DFT results

ordered Cd0.2Mg0.8S (space group No. 160) | PET-MAD-S 1.6 (machine-learned potential) | elastic constant C44: 17.05 GPa
Hf1 Nb1 O8 Ta2 (space group No. 44) | PBEsol | density of states within about 0.4 eV of the Fermi level: 0.380 states/eV per atom
Nb1 S4 W1 (space group No. 187) | GFN1-xTB (tight binding) | volume: 17 Å³/atom
Cl2 Hf1 P2 Pt1 (space group No. 10) | MACE-MPA-0 (machine-learned potential) (remark: without LO-TO splitting) | top optical phonon: 329 cm-1
ordered Mg0.125Cd0.875S0.75Se0.25 (space group No. 156) | PBEsol | mean electron mass: 0.11 m_e
FeSi-type ruthenium monosilicide, -3% uniaxial strain parallel to [111] | HSE06@PBE (remark: doubtful: the step to a band edge, which was taken from another method's bands, may not hold here) | computed smallest direct gap: 0.349 eV; vs measured: unstrained RuSi (P213): band gap = 0.26 eV (electrical transport)
Cl12 In1 K4 Ta1 (space group No. 166) | PBE | volume: 30 Å³/atom
Ti2CSn MAX phase, +2.25% [11-20]/[1-100] shear strain | PBEsol (remark: doubtful: the k-mesh, or the interpolation on it, may be too coarse) | density of states within about 0.2 eV of the Fermi level: 0.474 states/eV per atom
Ca1 Cd1 S3 Zn1 (space group No. 156), -2% biaxial strain parallel to (0001) | PBE | strain normal to the (0001) plane: 1.490 %
cubic ScPb2TaO6 (space group Fm-3m) | HSEsol | computed band gap: 4.0 eV
Cd1 S6 Zn5 (space group No. 38) | PBE+D3(BJ) | computed smallest direct gap: 1.334 eV
NbP (niobium monophosphide) (space group No. 109), -1.5% biaxial strain parallel to (110) | PET-MAD-S 1.6 (machine-learned potential) | volume: 16 Å³/atom
NbSe2 (niobium(IV) selenide), nanosheet, -0.75% equibiaxial in-plane strain | PBE | density of states within about 0.2 eV of the Fermi level: 0.895 states/eV per atom | energy relative to the unstrained cell: 1.794 meV/atom | mean in-plane stress, positive in tension: -0.934 N/m
HfZrTiN3 (space group P3m1), +1% biaxial strain in the (0001) plane, other dimensions held | PET-OMat-S (machine-learned potential) | energy relative to the unstrained cell: 3.789 meV/atom | mean in-plane stress, positive in tension: 5.322 GPa
Ni3Au2Cd3 (space group Pmmm), +1.6% biaxial strain in the (001) plane | PBE | longest distance from Ni to its first shell of neighbours: 2.940 Å | strain normal to the (001) plane: -1.993 %
PbGe2SiO8 (space group C2), -0.5% uniaxial strain along [100] | PBE | energy relative to the unstrained cell: 0.061 meV/atom | uniaxial stress, positive in tension: -0.104 GPa